Simulation summary

When In4AlP5 (R3m) is calculated with BLYP+D3(BJ), the volume per atom is 24.9 Å³ per atom. We ran r²SCAN+SOC on Ca3Zn (Pm-3m, #221) and found that its volume per atom is 32.5 Å³ per atom. When Au3RbSi (R3m, #160) (biaxially strained by +1% in the (11-20) plane) is calculated with PET-OMat-S (machine-learned potential), the volume per atom is 24.4 Å³ per atom. When TiW4 (R-3m, #166) is calculated with PET-OMat-S (machine-learned potential), the volume per atom is 16.1 Å³ per atom. We ran r2SCAN on GaInPSb (P21/m, #11) and found that its volume per atom is 23.3 Å³ per atom. When AlCu4Ti (Cmmm, #65) is calculated with optB88-vdW, the volume per atom is 13.0 Å³ per atom. When zinc-blende beryllium sulfide is calculated with PBEsol, the volume per atom is 14.2 Å³ per atom. When BN4PSi (R3, #146) (biaxially strained by +3% in the (10-10) plane) is calculated with r²SCAN+D4, the volume per atom is 12.2 Å³ per atom. When Cd4Ge3SiSr4 (I4mm, #107) is calculated with PBEsol, the volume per atom is 25.3 Å³ per atom. We ran PET-OMat-S (machine-learned potential) on PtAu2Zn (Cmm2) and found that its volume per atom is 16.3 Å³ per atom. When AuPrSi (P63mc, #186) is calculated with r2SCAN, the volume per atom is 22.5 Å³ per atom. We ran r2SCAN on AuInLaPt (R3m, #160) and found that its volume per atom is 23.2 Å³ per atom. When B19 PtV is calculated with PET-OMAD-S (machine-learned potential), the volume per atom is 13.8 Å³ per atom. In the lab, PtV (P4/mmm) shows a volume of 14.08 Å³/atom (diffraction). When hexagonal molybdenum phosphide (biaxially strained by +1.5% in the (11-20) plane) is calculated with HSE06, the volume per atom is 14.4 Å³ per atom. Experimentally, unstrained MoP (P-6m2) has a volume of 14.35 Å³/atom (diffraction). When CuHfRhSi2 (I-4m2, #119) is calculated with TM, the volume per atom is 14.3 Å³ per atom. When Mg3Cd2ZnTe6 (P3m1) is calculated with PET-OMat-S+D3(BJ) (machine-learned potential), the volume per atom is 32.8 Å³ per atom. When Ge2SSe2Sn2Te (Pm, #6) is calculated with rev-vdW-DF2, the volume per atom is 27.6 Å³ per atom. When Bi4CdHgSiSn (I-4, #82) is calculated with MACE-MPA-0 (machine-learned potential), the volume per atom is 37.5 Å³ per atom. We ran r2SCAN on O8SnZn6 (Fm-3m, #225) and found that its volume per atom is 10.6 Å³ per atom. We ran rVV10 on hexagonal GeSb4Te7 (P-3m1) (-0.75% uniaxial strain along [11-20]) and found that its volume per atom is 33.0 Å³ per atom. We ran PET-OMat-S (machine-learned potential) on Cu3SbSe4 (P-43m, #215) and found that its volume per atom is 23.3 Å³ per atom. When Cu3SbSe4 (I-42m) is measured, the volume is 22.59 Å³/atom (diffraction). When BaCaPtO3 (C2/m) is calculated with PBEsol, the volume per atom is 15.1 Å³ per atom. When InAlSe3 (C2/m) (at 6 GPa) is calculated with HSE06+D3(BJ), the volume per atom is 22.3 Å³ per atom. We ran SevenNet-l3i5 (machine-learned potential) on Fe2GaMn (Fm-3m, #225) (remark: not the ground state) and found that its volume per atom is 11.7 Å³ per atom.